DFT results

Cd2HgS3 [No. 156]
functional: DFT-PBEsol
volume per atom: 25 Å^3/atom

B2 ScAl [Pm-3m]
functional: DFT-r2SCAN
volume per atom: 19 Å^3/atom

Pt [No. 225]
functional: DFT (LDA)
volume per atom: 15 Å^3/atom
experiment: volume 15.09 Å³/atom (diffraction)

Na [No. 229]
functional: DFT (LDA)
elastic stiffness coefficient c44: 7.09 GPa
Voigt-Reuss-Hill Poisson ratio ν_VRH: 0.348
experiment: C44 4.19 GPa (single crystal, 299 K, adiabatic), Poisson's ratio 0.34 (bcc, 298 K)

β-CN2Sr, +1.6% (0001) biaxial strain, out-of-plane dimension fixed
functional: DFT-PBEsol
mean nearest-neighbour distance: 1.590 Å
minimum first-shell coordination distance d_min of Sr: 2.641 Å
longest Sr–X distance (X = first-shell neighbor): 2.641 Å

TaWMo2 [P2/m]
functional: DFT-PBEsol
Voigt-Reuss-Hill Poisson ratio ν_VRH: 0.305
polycrystalline P-wave velocity: 5.492 km s⁻¹
transverse acoustic velocity v_T in polycrystalline form: 2.910 km s⁻¹
θ_D from elastic constants: 385.0 K

rutile SnO2 [P42/mnm], -1.6% biaxial strain in the (001) plane
functional: DFT-PBEsol
B_0: 212 GPa
experiment: unstrained SnO2 (P42/mnm): bulk modulus 205 GPa

ordered Sc0.5In0.25Al0.25N [No. 160]
functional: DFT-PBEsol
ΔE_f: -1.3 eV atom⁻¹

rhombohedral BaTiO3 [R3m], -3% uniaxial strain along [0001]
functional: DFT-PBE
remark: doubtful: the result may have an error that comes from the set-up or the analysis
effective mass of electrons: 1.28 m_e
experiment: BaTiO3 (P4mm): electron mass 6.5 m_e (n-type)

AgCu3I4 [No. 215]
functional: PET-OMAD-S (machine-learned potential)
volume per atom: 28 Å^3/atom

RuO2 [P42/mnm], +1% uniaxial strain along [001]
functional: DFT-PBEsol
average DOS within approximately ±0.2 eV of the Fermi level: 0.553 states/eV per atom
Drude ħω_p (rms average over x, y and z): 3.576 eV
bare in-plane plasma frequency ω_p,ab: 3.571 eV
unscreened plasma frequency along c: 3.587 eV
⟨ρλ⟩ (orientational average): 12.01 10⁻¹⁶ Ω m²
basal-plane ρλ: 12.35 10⁻¹⁶ Ω m²
experiment: unstrained RuO2 (P42/mnm): plasma energy 5.22 eV (Drude term of Drude-Lorentz fit, bulk), plasma energy 3.16 eV (in the basal plane, reflectivity)

fcc Al, -0.8% (111) biaxial strain
functional: SevenNet-l3i5 (machine-learned potential)
strain energy per atom: 0.506 meV/atom
mean in-plane stress σ_∥ (positive = tensile): -0.624 GPa

zinc-blende ZnS [F-43m], -0.75% uniaxial strain along [111]
functional: DFT-PBEsol
remark: doubtful
mean strain normal to the load axis: 0.216 %

wurtzite BeO [P63mc]
functional: PBEsol on HSE06 bands+SOC
electron mobility averaged over all directions at room temperature: 455.8 cm2/V·s
μ_n (⊥ c, T = 300 K): 457.4 cm2/V·s
μ_n (∥ c, T = 300 K): 452.6 cm2/V·s
average electron mobility in the strained plane at room temperature: 457.4 cm2/V·s
electron mobility μ_e normal to the strain plane at room temperature: 452.6 cm2/V·s

AlAs3Ga2 [No. 119], uniaxial [100] strain of +1.5%
functional: DFT-r2SCAN
volume per atom: 23 Å^3/atom

AlBN2 [P-4m2]
functional: DFT-PBE
volume per atom: 8 Å^3/atom

CuIr [No. 59]
functional: PET-OMAD-S (machine-learned potential)
remark: without LO-TO splitting
top zone-centre optical mode: 226 cm^-1

B4C3 [No. 166]
functional: PET-OMAD-S (machine-learned potential)
volume per atom: 6 Å^3/atom

AsB2Sb [No. 160], +1.5% strain along the [0001] axis, no transverse cell relaxation
functional: HSE06@PBE
calculated E_gap: 1.2 eV

ordered InP0.75Sb0.25 [No. 121]
functional: GFN1-xTB (tight binding)
volume per atom: 28 Å^3/atom

VZrTiN3 [I4mm]
functional: SCAN
remark: doubtful: it includes the strain energy of another functional's geometry
ΔE_f: -1.7 eV atom⁻¹

rock-salt NSc [No. 225]
functional: DFT-PBE
average DOS within approximately ±0.2 eV of the Fermi level: 0.021 states/eV per atom

hawleyite (CdS), -1.2% (001) biaxial strain
functional: PBEsol+D3
volume per atom: 24 Å^3/atom
experiment: unstrained CdS (F-43m): volume 24.81 Å³/atom (diffraction)

c-Si, under 8 GPa pressure
functional: PBE0@PBE
calculated E_gap: 1.6 eV
experiment: Si (diamond structure, Fd-3m) at ambient pressure: band gap 1.12 eV

LiNi3H4 [Pm-3m]
functional: DFT-PBE
ΔE_f: -0.2 eV atom⁻¹

L12 HfRh3
functional: MACE-MPA-0 (machine-learned potential)
volume per atom: 15 Å^3/atom
experiment: volume 14.96 Å³/atom (diffraction)

ringwoodite (Mg2O4Si), uniaxial [001] strain of +0.8%
functional: PET-OMAD-S (machine-learned potential)
average κ_L at room temperature: 29.76 W m⁻¹ K⁻¹
κ_L perpendicular to c at room temperature: 30.28 W m⁻¹ K⁻¹
c-axis lattice thermal conductivity at room temperature: 28.71 W m⁻¹ K⁻¹
average κ_L at room temperature (isotopically pure): 30.55 W m⁻¹ K⁻¹
experiment: unstrained Mg2O4Si (Pnma): thermal conductivity 0.034 W/(cm K) (ceramic, 298 K, sintered, bulk density 2.8 g/cm3); unstrained Mg2O4Si (forsterite, Pnma): thermal conductivity 3 W/(m K) (ceramic, approximate typical value), thermal conductivity 3 W/(m K) (ceramic, 298 K)

B1 CdO
functional: PBE+D3
volume per atom: 14 Å^3/atom
experiment: volume 12.95 Å³/atom (diffraction)

AlRuTiW [No. 216]
functional: DFT-r2SCAN
elastic stiffness coefficient c44: 88.52 GPa
Drude ħω_p (rms average over x, y and z): 5.261 eV
⟨ρλ⟩ (orientational average): 7.156 10⁻¹⁶ Ω m²
Voigt-Reuss-Hill Poisson ratio ν_VRH: 0.368
polycrystalline P-wave velocity: 5.331 km s⁻¹
transverse acoustic velocity v_T in polycrystalline form: 2.439 km s⁻¹

N2Sr2Zn [No. 139], under 20 GPa pressure
functional: DFT-PBEsol
volume per atom: 15 Å^3/atom
experiment: N2Sr2Zn (I4/mmm) at ambient pressure: volume 19.24 Å³/atom (diffraction)

HfZrGeSi [P4/mmm]
functional: DFT-PBEsol
average DOS within approximately ±0.2 eV of the Fermi level: 0.244 states/eV per atom
Fermi-surface average of v_F: 4.070 10⁵ m/s
Hill shear modulus: 48.92 GPa
isotropic Young's modulus in the Voigt–Reuss–Hill (VRH) scheme: 129.6 GPa
elastic stiffness coefficient c11: 188.0 GPa
elastic stiffness coefficient c12: 144.3 GPa

ordered ZnS0.5Te0.5 [No. 156], +3% (0001) biaxial strain, out-of-plane dimension fixed
functional: DFT-PBE
strain energy per atom: 14.58 meV/atom
mean in-plane stress σ_∥ (positive = tensile): 3.245 GPa